DFT results

- tetragonal MgZn₃S₄ (#115): LDA calculated direct gap Eg,dir 2.132 eV [experiment: Zn0.75Mg0.25S (alloy, P63mc): band gap = 3.95 eV (film, 300 K, optical transmission)]
- trigonal LiScS₂ (#164): HSE (remark: doubtful: it includes the strain energy of another functional's geometry) ΔEf -1.94 eV atom⁻¹
- WMo3N4 (Cmm2): HSE12+SOC volume per atom 9.9 Å³ per atom
- hexagonal Li₆AsP (#187), 1 + 1 superlattice: r²SCAN ΔEf -0.83 eV atom⁻¹
- rhombohedral Hf₃SeS₅ (#146): rVV10 conduction-band effective mass 0.60 mₑ
- FeSi2 (P4/mmm), -2.4% biaxial strain in the (001) plane: GGA-PBEsol frequency of the lowest Γ-point optical mode (negative values denote imaginary frequencies) 238.3 1/cm
- SrCa3Ge2O8 (Pm), on the lattice of SrCa3Sn2O8: r2SCAN+rVV10 calculated E_gap 2.76 eV
- cubic SrLaAuGa (#216), on the lattice of CaLaAuGa: LDA calculated E_gap 0.00 eV
- rhombohedral InAlP₂ (#160), +3% biaxial strain in the (11-20) plane, other dimensions held: GGA-PBEsol frequency of the lowest Γ-point optical mode (negative values denote imaginary frequencies) 49.75 1/cm
- tetragonal Ag₂CaSnSe₄ (#121): r²SCAN ΔEf -0.74 eV atom⁻¹
- tetragonal NbNi₆Cd (#123): HSE bulk elastic modulus 185 GPa
- GeBi2Se4 (R-3m), at 0.5 GPa: LDA frequency of the lowest Γ-point optical mode (negative values denote imaginary frequencies) 37.33 1/cm
- rock-salt ScSe (Fm-3m), +2% biaxial strain in the (001) plane, other dimensions held: HSE (remark: without LO-TO splitting) highest-frequency Γ mode without LO–TO splitting 249 1/cm
- hexagonal ScAg₂Al₃ (#191): r²SCAN frequency of the lowest Γ-point optical mode (negative values denote imaginary frequencies) 29.20 1/cm
- BaLi2Se2 (I4/mmm): HSE (remark: doubtful) conduction-band effective mass 0.48 mₑ
- triclinic CsTaOBrF₃ (#1): r2SCAN+D3(BJ) θD from the mean sound velocity 138.3 K